[r2SCAN+U] burnsite (KCu₇CdO₂(SeO₃)₂Cl₉): volume = 18.6 Å³/atom [observed: volume = 18.51 Å³/atom (diffraction)]